| compound | symmetry | system | theory | remark | result | lab value |
|---|---|---|---|---|---|---|
| InGaBSb3 | Imm2, no. 44 | (100) face, 8.3-Å-thick slab | GGA-PBEsol | - | work function φ 4.40 eV | - |
| SiN2 | Pa-3 | Mg substituting for Si, 1 in 16 | SOGGA | - | ΔE_sub 4.78 eV | - |
| Sr2AlNbO6 | Fm-3m, no. 225 | In_Nb, 1 out of 4 | r²SCAN | - | lattice parameter a 7.839 angstrom; mean dopant-site bond length (CN = 6) 2.101 angstrom; change in cell volume per atom 1.984 % | - |
| CaNi4Ga8 | C2/m | Zn substituting for Ni, 1 in 8 | r2SCAN+rVV10 | doubtful: it includes the strain energy of another functional's geometry | ΔE_sub 1.04 eV | - |
| InGaZnO4 | R3m, no. 160 | - | vdW-DF-C09 | - | calculated largest gap near EF 1.251 eV; calculated energy separation between the highest filled and lowest empty states 1.251 eV | InGaZnO4 (R-3m): band gap = 3.5 eV (single crystal) |
| CaLaPt4In2 | P-6m2, no. 187 | Fe_Pt (next to 3 Ca, 3 In, 1 La and 4 Pt), 1 out of 16 | r²SCAN | doubtful | ΔE_sub 2.11 eV | - |
| ilmenite-type ZnSnO3 | R-3 | (0001) surface, 4.7 Å film | r²SCAN | - | calculated direct band gap 3.081 eV | bulk ZnSnO3 (R-3): optical gap = 3.7 eV (at an unstated temperature, by optical absorption) |
| Mg2PdBi | P4/mmm, no. 123 | - | MS-PBEl | doubtful: it includes the strain energy of another functional's geometry | ΔHf -0.44 eV/atom | - |
| NbV2W9 | Immm, no. 71 | - | HSE | - | enthalpy of mixing ΔH_mix from the Fm-3m end members VW3 and NbW3 8.818 meV per atom | - |
| MoO3 | P1, no. 1 | neutral v_Mo (site 1 of 4), 32-atom simulation cell | DD-RSH-CAM | - | calculated largest gap near EF 3.123 eV; calculated energy separation between the highest filled and lowest empty states 3.123 eV | undoped MoO3 (Pnma): optical gap = 3.05 eV (direct edge, optical spectra) |
| Ta2WVS8 | P-6m2, no. 187 | Bi_Ta, 1 out of 6 | HISS | doubtful | total magnetization of the cell 6.979 Bohr magnetons | - |
| Sc3CoZn2 | P4/mmm | - | GGA-PBEsol | - | compression modulus 94 GPa | - |